Calculated properties

P2Se5 [Fdd2] was studied in PET-OMat-S+D3(BJ) (machine-learned potential), where its atomic volume equals 32.6 Å³ per atom. As measured, P2Se5 (P21/c) has a volume of 26.97 Å³/atom (295 K, diffraction).